Q: What does revPBE+D3 give for α-MnSO4 (remark: D3 may have made this false; in its own antiferromagnetic order)?
A: The net magnetic moment is 0.00 μB/atom.

Task: estimate the vdW-DF2 result for monoclinic WO3 (space group P2_1/c) (remark: it relaxed far from the starting structure).
Answer: formation energy -2.50 eV/atom
In the lab, it shows a formation enthalpy of -842.9 kJ/mol.

Q: What does PBE+D3 give for gamma-TiAl (space group P4/mmm)?
A: The lattice constant a is 2.783 Å and the lattice constant c is 4.012 Å.
Experimentally, TiAl (tetragonal P4/mmm) has a = 2.826, c = 4.074 Å (phase in multiphase Dy-doped Ti-Al alloy, XRD Rietveld refinement).

Task: estimate the revTPSS result for AlTi4N3 (space group P63/mmc).
Answer: formation energy -1.56 eV/atom

Q: What does r²SCAN+D3 give for spinel MnFe2O4 (space group Fd-3m) (remark: D3 may have made this false)?
A: The bulk modulus is 174 GPa.
Measurements on MnFe2O4 (Fd-3m) find a bulk modulus of 185 GPa (spinel).

Task: estimate the SCAN result for orthorhombic indium iodide InI (space group Cmcm).
Answer: formation energy -0.51 eV/atom
In the lab, InI (Cmcm) shows a formation enthalpy of -116.3 kJ/mol (298 K).

Q: What does AM05 give for B2 LaMg (space group Pm-3m)?
A: The lattice constant a is 3.922 Å.
In experiments on LaMg (Pm-3m), a = 3.965 Å (CsCl type, 298 K).

Task: estimate the PET-OMATPES (a learned potential that was trained on r²SCAN), at its own relaxed structure and not DFT's result for D023 HfAl3.
Answer: volume 16.8 Å³/atom

Q: What does revPBE+D3 give for famatinite-type Cu3SbSe4?
A: The bulk modulus is 70 GPa.

Task: estimate the RPA result for tetragonal tantalum germanide Ta5Ge3 (space group I4/mcm) (single point on the r2SCAN geometry).
Answer: formation energy -0.43 eV/atom

Q: What does revPBE give for cubic lithium oxide Li2O (space group Fm-3m)?
A: The formation energy is -1.72 eV/atom.
As measured, it has a formation enthalpy of -598 kJ/mol, or -2.066 eV/atom (298 K, Kubaschewski thermochemical tables).

Task: estimate the B3LYP result for tetragonal zircon BiVO4.
Answer: calculated least direct gap 4.32 eV

Task: estimate the GGA-PBE result for monoclinic Ba(IO3)2·H2O (space group C2/c).
Answer: calculated band gap 3.69 eV

Q: What does B3LYP give for monoclinic strontium ytterbium niobium oxide Sr2YbNbO6 (space group P2_1/c) (remark: in its own antiferromagnetic order)?
A: The net magnetic moment is 0.00 μB/atom.

Q: What does QSGW with the vertex give for Pb2O3 (space group P21/c) (on the r2SCAN structure)?
A: The calculated least direct gap is 2.67 eV.

Q: What does revTPSS give for chrysoberyl (BeAl2O4)?
A: The formation energy is -3.02 eV/atom.
In experiments on BeAl2O4 (Pnma), the formation enthalpy is -2301 kJ/mol, or -3.407 eV/atom (298 K, Kubaschewski's thermochemical tables).

Task: estimate the RPBE result for C15 TaV2 (space group Fd-3m).
Answer: bulk modulus 187 GPa
Measurements on TaV2 (Fd-3m) find a bulk modulus of 200 GPa (C15, at low temperatures).

Task: estimate the r²SCANh result for orthorhombic samarium bismuth tungsten oxide SmBiW2O9 (space group Pnma) (single point on the r2SCAN geometry) (remark: 4f levels left out).
Answer: calculated least direct gap 4.41 eV

Q: What does BEEF-vdW, with its ensemble's spread give for PbB4O7 (space group Pmn21)?
A: The formation energy is -2.21 eV/atom.
Measurements on PbB4O7 (Pmn21) find a formation enthalpy of -2858 kJ/mol (298 K).

Task: estimate the RPBE result for rutile ZnF2 (space group P42/mnm) (remark: the highest of several in any direction).
Answer: LO phonon at Γ 437 cm⁻¹

Task: estimate the r²SCANh, Reuss's bound, as under hydrostatic pressure result for alpha-As (remark: it relaxed far from the starting structure).
Answer: bulk modulus 7 GPa
In the lab, it shows a bulk modulus of 63.1 GPa (298 K).

Task: estimate the HSE06+D3 result for orthorhombic Ba4B11O20F (space group Cmc2_1).
Answer: calculated least direct gap 6.81 eV

Task: estimate the AM05 result for orthorhombic EuCdGeS4 (space group Ama2).
Answer: spin moment of Eu 6.74 μB

Q: What does GGA-PBEsol give for Ta (space group Im-3m)?
A: The net magnetic moment is 0.00 μB/atom.

Q: What does r²SCAN0 give for A15 V3Ga (space group Pm-3n)?
A: The lattice constant a is 4.922 Å.
Measurements on it find a = 4.816 Å (A15).

Task: estimate the HSEsol result for CdCl2-type NiCl2.
Answer: calculated least direct gap 4.16 eV
As measured, it has a band gap of 4.7 eV (single crystal, 100 K, photoconductivity).

Q: What does HSE06+D3 give for chalcopyrite CdGeP2 (remark: of the electrons alone, at long wavelengths)?
A: The refractive index is 3.11 and the birefringence is 0.00168.
In experiments on CdGeP2 (I-42d), the refractive index is 3.15 (chalcopyrite, at 10600 nm) and the size of the birefringence is 0.0551 (at 850 nm, optically positive, prism).

Task: estimate the r²SCAN0 result for L12 FeNi3 (space group Pm-3m).
Answer: bulk modulus 190 GPa

Q: What does r²SCAN+D4 give for 2-MnP4?
A: The lattice constant a is 5.079 Å, the lattice constant b is 5.793 Å, the lattice constant c is 5.825 Å, the cell angle α is 107.23 degrees, the cell angle β is 115.89 degrees and the cell angle γ is 93.77 degrees.
Experimentally, MnP4 (P-1) has a = 5.861, b = 5.104, c = 5.836 Å (diffraction, on the paper's own axes).

Task: estimate the B3LYP result for layered LiVO2.
Answer: calculated least direct gap 3.19 eV

Task: estimate the r²SCAN0 result for Y3Sc2Al3O12 garnet.
Answer: calculated least direct gap 7.27 eV
When it is measured, the band gap is 6.0 eV (garnet, 298 K).

Q: What does PET-MAD (a learned potential that was trained on r²SCAN), at its own relaxed structure and not DFT's give for rocksalt LiBr?
A: The volume is 20.4 Å³/atom.
Experiment gives it a volume of 20.81 Å³/atom (diffraction).